Within r2SCAN meta-GGA, GaSe [I4/mcm, no. 140] (-2.4% uniaxial strain along [110]) is found to have an a of 7.726 Å, a unit cell dimension c of 6.290 Å, a mass per unit volume of 5.264 g cm⁻³, a ⟨d_NN⟩ of 2.606 Å, a distance from gallium to the closest atom in its first coordination shell of 2.424 Å and a distance from Ga to its farthest first-shell neighbor of 3.298 Å. In experiments on unstrained GaSe (phase not stated), the density is 5.03 g/cm³ (298 K).
Mn2Fe3Pt4Ni3 [Amm2] (-1.5% uniaxial strain along [001]) was studied in MACE-MPA-0 (machine-learned potential), where its strain energy per atom equals 2.462 meV atom⁻¹ and its applied uniaxial stress (σ > 0 for tension) equals -4.077 GPa.
SrCaSn2O6 [P4/mmm, no. 123] was studied in DFT (PBEsol), where its volume equals 13 A^3/atom.
Within r2SCAN meta-GGA, Hg5S3Se2 [I-4m2, no. 119] is found to have a mass per unit volume of 7.580 g cm⁻³, a ⟨d_NN⟩ of 2.607 Å, an a of 4.278 Å, a unit cell dimension c of 30.10 Å and a mean distance between the mercury site and the 4 closest atoms of 2.616 Å.
LiAu2 [P6/mmm, no. 191] was studied in PET-OMat-S (machine-learned potential), where its stiffness matrix element C11 equals 106.8 GPa, its stiffness matrix element C12 equals 113.0 GPa, its stiffness matrix element C13 equals 28.10 GPa, its stiffness matrix element C33 equals 189.0 GPa and its stiffness matrix element C44 equals -1.03 GPa.
CuIn2 [I4/mmm, no. 139] was studied in DFT (PBE), where its calculated E_gap equals 0.0 eV.
zinc-blende AlN was studied in PBE+D3(BJ), where its calculated lowest direct band-gap energy E_dir equals 4.172 eV. In the lab, AlN (F-43m) shows a smallest direct gap of 5.93 eV (film, spectroscopic ellipsometry).
SnMoTe4 [P3m1, no. 156] was studied in DFT-LDA, where its density of states within about 0.2 eV of the Fermi energy equals 0.632 states/eV per atom.
Within DFT-LDA, HgZnS2 [P3m1, no. 156] is found to have an a of 3.911 Å, a unit cell dimension c of 26.07 Å, a mass per unit volume of 6.348 g cm⁻³, a ⟨d_NN⟩ of 2.361 Å, a distance from mercury to the closest atom in its first coordination shell of 2.470 Å and a distance from Hg to its farthest first-shell neighbor of 2.501 Å.
Within HSEsol, a sheet of ScInSb2Te6 is found to have a calculated E_gap of 0.6 eV.
Si2CGe [P-4m2, no. 115] (-2% biaxial strain in the (001) plane) was studied in WC, where its density of states within about 0.2 eV of the Fermi energy equals 0.239 states/eV per atom.
NbMoN2 [P-3m1, no. 164] was studied in DFT-LDA, where its density of states within about 0.2 eV of the Fermi energy equals 0.378 states/eV per atom and its mean Fermi speed equals 6.191 10⁵ m/s.
Within PW91, an isolated sheet of BiSbSe2Te is found to have a VBM depth below vacuum of 5.6 eV.
normal spinel NiAl2O4 (-1.5% uniaxial strain along [110]) was studied in DFT (PBEsol), where its magnetic moment equals 0.3 μB/atom.
Within DFT-LDA, InP is found to have a calculated lowest direct band-gap energy E_dir of 0.411 eV. Experimentally, it has a band gap of 1.35 eV (cubic (-43m)).
Fe3Co2Pt [P4/mmm, no. 123] was studied in RPBE, where its density of states within about 0.2 eV of the Fermi energy equals 0.673 states/eV per atom, its near-E_F spin polarization equals -55.26 % and its max. atomic spin moment m_s equals 2.919 Bohr magnetons.
HfZrN2 [Pmmn, no. 59] was studied in DFT (PBE), where its density of states within about 0.2 eV of the Fermi energy equals 0.269 states/eV per atom.
Within EAM (force field), PtCu2Al3 [Fmm2, no. 42] (remark: without LO-TO splitting) is found to have a highest-frequency Γ mode without LO–TO splitting of 331 1/cm.
Within DFT (PBEsol), SnGeSi2O8 [Pmmm, no. 47] is found to have a calculated E_gap of 2.3 eV.
InAlPAs [R3m, no. 160] was studied in AM05, where its calculated E_gap equals 1.0 eV.
Within PET-OMat-S (machine-learned potential), Hf2Zr2AuCu [C2/m] (-4.5% biaxial strain in the (010) plane) is found to have a strain energy per atom of 44.74 meV atom⁻¹ and a mean in-plane stress (negative in compression) of -7.657 GPa.
Within WC, Cr4GaAlB4 [Cmmm, no. 65] (remark: doubtful: it includes the strain energy of another functional's geometry) is found to have an enthalpy of formation of -0.4 eV/atom.
BaSb2O6 [P-31m] (+2.4% biaxial strain in the (0001) plane, other dimensions held) was studied in r2SCAN meta-GGA, where its softest optical mode frequency at q = 0 (negative if unstable) equals 81.89 1/cm.
ZrNb2N3 [P-3m1, no. 164] (at 8 GPa) was studied in DFT (PBEsol), where its volume equals 11 A^3/atom.
Zn3Se2Te [P-3m1] was studied in PBE+D3(BJ), where its volume equals 20 A^3/atom.
ThCr2Si2-type BaRh2As2 was studied in AM05, where its density of states within about 0.2 eV of the Fermi energy equals 0.634 states/eV per atom.
HfZr [P-6m2, no. 187] (-3% biaxial strain in the (0001) plane) was studied in r2SCAN meta-GGA, where its density of states within about 0.2 eV of the Fermi energy equals 0.773 states/eV per atom and its mean in-plane stress (negative in compression) equals -6.132 GPa.
SrZnPF [P4/nmm, no. 129] was studied in SevenNet-0+D3(BJ) (machine-learned potential), where its enthalpy of formation equals -1.9 eV/atom.
VCoAg [Imm2, no. 44] (+3% biaxial strain in the (001) plane) was studied in DFT (PBE) (remark: doubtful), where its density of states within about 0.2 eV of the Fermi energy equals 0.899 states/eV per atom, its mean Fermi speed equals 1.937 10⁵ m/s, its strain energy per atom equals 16.56 meV atom⁻¹ and its mean in-plane stress (negative in compression) equals 6.678 GPa.
fcc In was studied in DFT (PBEsol), where its volume equals 26 A^3/atom. Experimentally, In (I4/mmm) has a volume of 25.49 Å³/atom (diffraction).
Within RPBE, La2CdGe [Amm2, no. 38] is found to have an enthalpy of formation of -0.5 eV/atom.
Within DFT (PBE), Ta3V7P6 [P-62m, no. 189] is found to have a magnetic moment of 0.0 μB/atom.